HfSnS₄ (hafnium tin sulfide), 2D sheet by PET-OMAD-S (machine-learned potential) → E_form -0.97 eV/atom
InAlO3 (space group R32), -2.25% biaxial strain in the (11-20) plane, other dimensions held by PBE+D3(BJ) → calculated E_gap 2.58 eV
PbFCl-type BaFI by DFT-PBEsol → a-axis length 4.596 angstrom, c 7.879 angstrom, mass density 5.652 g/cc, ⟨dNN⟩ 2.957 angstrom, smallest first-neighbour distance of barium 2.663 angstrom, longest Ba–neighbour distance in the first coordination sphere 2.663 angstrom; vs measured: a = 4.66 Å (PbFCl type); BaFI (P4/nmm): density = 5.45 g/cm³ (Eu-doped)
NiPdSi (nickel palladium silicide) (space group F4̄3m) by DFT-PBE → N(E) within ~0.2 eV of EF 0.655 states/eV per atom, average Fermi velocity 4.751 10⁵ m/s
Co2PtNiGe8 (space group C2/m), -0.8% biaxial strain in the (001) plane by DFT-r2SCAN → cell volume per atom 15.5 Å³/atom
Ge3Si3N8 (space group P-6), +1% biaxial strain in the (0001) plane by PBE+D3 → cell volume per atom 11.7 Å³/atom
WSSe, 2D sheet, both in-plane lattice constants changed by +0.8% by HSE06@PBE (remark: doubtful) → electron affinity (EA) 3.16 eV
Ba₂ZrTiO₆ (barium zirconium titanium oxide) (space group Pmm2) by vdW-DF-cx (remark: doubtful) → hole effective mass (harmonic mean over directions) 1.270 m₀
MgCdAl₄O₈ (magnesium cadmium aluminum oxide) (space group F4̄3m) by DFT-PBEsol → average electron effective mass 0.34 m₀
δ′-NbN, biaxially strained by +0.8% in the (0001) plane by DFT-PBEsol (remark: without LO-TO splitting) → top zone-centre optical mode 654 cm⁻¹
La₂BiAlO₆ (lanthanum bismuth aluminum oxide) (space group P4/mmm) by LAK (remark: doubtful: it includes the strain energy of another functional's geometry) → E_form -2.59 eV/atom
VSnSe4 (space group P2/m) by PBE+D3(BJ) → net spin moment 0.14 μB per atom
GeSc₂Se₂Te₂ (space group Imm2) by DFT-PBEsol (remark: doubtful: the gap is so narrow that the bands may be inverted) → average electron effective mass 0.39 m₀
CrMoN₂ (chromium molybdenum nitride) (space group P3̄m1) by BLYP → min. optical phonon freq. at Γ (imag. as negative) 150.9 cm⁻¹
LiRbSO (space group P3m1) by PBE+SOC → hole effective mass (harmonic mean over directions) 2.511 m₀
FeNiS4 (space group P2/m), -1% uniaxial strain along [100] by MACE-MPA-0 (machine-learned potential) → cell volume per atom 14.0 Å³/atom
TaVO₅ (tantalum vanadium oxide) (space group P2₁/m), ε_biax = +2.4% in the (001) plane, all other strains zero by DFT-PBEsol → calculated Eg^dir 1.722 eV
B2 RbBr, +2.25% uniaxial deformation along [110], cell otherwise fixed by SevenNet-l3i5+D3(BJ) (machine-learned potential) → strain energy 1.467 meV per atom, tension-positive uniaxial stress 0.579 GPa
4H-SiC (space group P6₃mc), under 4 GPa by DFT-PBEsol → a-axis length 3.060 angstrom, c 10.02 angstrom, mass density 3.280 g/cc, ⟨dNN⟩ 1.873 angstrom, smallest first-neighbour distance of carbon 1.872 angstrom, longest C–neighbour distance in the first coordination sphere 1.883 angstrom; vs measured: SiC (4H, P63mc) at ambient pressure: a = 3.081, c = 10.085 Å, density = 3.21 g/cm³
W₃MoN₄ (tungsten molybdenum nitride) (space group Pmm2), ε_biax = +1.6% in the (100) plane, all other strains zero by DFT-PBE → ⟨dNN⟩ 2.170 angstrom, smallest first-neighbour distance of tungsten 2.128 angstrom, longest W–neighbour distance in the first coordination sphere 2.318 angstrom
MgZnO₂ (magnesium zinc oxide) (space group R3m), biaxially strained by +1.2% in the (0001) plane by DFT-PBEsol → ε(0) 8.0
AuO2 (space group I41/amd) by DFT-r2SCAN → N(E) within ~0.2 eV of EF 0.309 states/eV per atom, total energy with respect to the Fd3̄m structure -62.38 meV per atom
Rh (space group Fm-3m) by GFN1-xTB (tight binding) → polycrystalline longitudinal elastic wave velocity vl 5.032 km s⁻¹, polycrystalline transverse sound velocity 2.637 km s⁻¹, Debye temperature from elastic constants 362.1 K; vs measured: longitudinal speed of sound = 6190 m/s, transverse speed of sound = 3470 m/s, Debye temperature = 512 K (compiled low-temperature limit)
CaSnGe2 (space group P4/mmm) by DFT-PBEsol → N(E) within ~0.2 eV of EF 0.422 states/eV per atom
cubic K3Sb (space group Fm-3m) by PBE+D3 → cell volume per atom 38.5 Å³/atom; vs measured: volume = 38.29 Å³/atom (diffraction)
MnTe (manganese telluride) (space group Cmcm) by rVV10 → net spin moment 0.00 μB per atom
Ga4As3Sb (space group R3m), -2.4% biaxial strain in the (0001) plane by DFT-r2SCAN → cell volume per atom 23.3 Å³/atom
YHf2Ta (space group Pmm2), -0.8% biaxial strain in the (001) plane by PET-OMat-S (machine-learned potential) → cell volume per atom 22.9 Å³/atom
SnSi₅ (tin silicide) (space group P3m1) by GFN1-xTB (tight binding) → Voigt–Reuss–Hill shear modulus 36.20 GPa, E_VRH 93.74 GPa, elastic modulus C11 126.9 GPa, elastic modulus C12 50.34 GPa, elastic modulus C13 44.67 GPa, elastic modulus C33 152.7 GPa
Li₂Mn₃GaO₈ (lithium manganese gallium oxide) (space group R3̄m), under 16 GPa by LDA+U → N(E) within ~0.4 eV of EF 0.232 states/eV per atom, spin polarization around the Fermi energy 98.01 %, largest local magnetic moment (spin contribution) 3.279 μB
Zr₂SiN₄ (space group I4̄2d) by PET-OMAD-S+D3(BJ) (machine-learned potential) → Voigt–Reuss–Hill shear modulus 80.44 GPa, E_VRH 210.9 GPa, elastic modulus C11 270.0 GPa, elastic modulus C12 143.0 GPa, elastic modulus C13 131.4 GPa, elastic modulus C33 323.2 GPa
LaGdV2O6 (space group P4/mmm) by PBEsol+U (remark: not the ground state) → largest local magnetic moment (spin contribution) 6.919 μB